crystal, space group, system, observed, functional, remark, result
Zr, "Fm-3m, #225", -, Zr (Im-3m): volume = 23.72 Å³/atom (diffraction), PBEsol, -, mean atomic volume 22.3 Å³ per atom
NbNO, "I4_1md, #109", "(110) face, 8.4 Å thick", -, PBEsol, -, electron affinity 4.62 eV
LaCuOSe, P4/nmm, "(100) surface, 4.0 Å film", -, PBE+D4+U, doubtful: it includes the strain energy of another functional's geometry, surface energy γ 0.94 J m⁻²
LiSc2Ga2, P4/mbm, "(100) surface, 6.9 Å film", -, rev-vdW-DF2, -, electronic density of states near the Fermi level (within about 0.2 eV) 1.214 states/eV per atom
InGa2Al2As5, "Cm, #8", "Mg incorporated on the Ga sublattice (site 1 of 2), site fraction 1/6", -, LDA, doubtful: it includes the strain energy of another functional's geometry, energy of substitution 0.21 eV
Mg4SiGe, "P4/mmm, #123", -, -, LDA, -, G_VRH 48.51 GPa; polycrystalline Young's modulus (Hill) 114.2 GPa; Mg2Si–Mg2Ge mixing energy (Fm-3m endmembers as reference) -0.064 meV atom⁻¹; polycrystalline Poisson's ratio ν (Hill average) 0.177; polycrystalline longitudinal sound velocity 6.882 km/s; shear sound speed (polycrystalline) 4.309 km/s
PX-phase PbTiO3, -, "Ge incorporated on the Pb sublattice, site fraction 1/8", -, PBE0, -, calculated widest band gap in the vicinity of the Fermi level 3.847 eV; calculated occupied-unoccupied gap 3.847 eV
ε-Ag3Sn, Pmmn, "(100) surface, 4.8 Å film", -, PBEsol, -, electronic density of states near the Fermi level (within about 0.2 eV) 0.513 states/eV per atom
Ge2SSe, "R3m, #160", "neutral H at an interstitial site, simulation box of 28 atoms", -, PBE, -, calculated occupied-unoccupied gap 0.000 eV
In3PAs2, "I-4m2, #119", "neutral As vacancy, (001) biaxial strain ε = -1.5%, 30-atom cell, relative to the pure elements", -, PBE, doubtful: it includes the strain energy of another functional's geometry, defect formation enthalpy ΔHf 1.80 eV
MoGeC2, "P3m1, #156", "(11-20) face, 8.0 Å thick", -, r2SCAN, -, E_vac − EF 4.53 eV
CdZnO2, "Cm, #8", "neutral O vacancy (site 4 of 6), 36 atoms per supercell, pure elements as reference", -, PBE, -, defect formation enthalpy ΔHf 2.84 eV
K2ClBr, "R-3m, #166", "(10-10) face, 3.8 Å thick", -, HSE06@PBE, -, calculated Eg (direct) 4.439 eV
dhcp Co, "P6_3/mmc, #194", -, "Co (phase not stated): ordered moment = 1.71 μB (for Co, spin moment, 3d plus 4s, neutron diffraction)", PBEsol, -, electronic density of states near the Fermi level (within about 0.2 eV) 0.909 states/eV per atom; mean Fermi velocity ⟨vF⟩ 3.276 10⁵ m/s; DOS spin polarization near EF -64.77 %; maximum site-projected spin moment 1.593 μB
BiInSe3, P21/m, -, -, PET-OMat-S+D3(BJ) (machine-learned potential), -, mean atomic volume 26.6 Å³ per atom
MgAg2, "Immm, #71", "Li incorporated on the Mg sublattice, site fraction 1/9", -, MACE-MPA-0 (machine-learned potential), -, energy of substitution 0.07 eV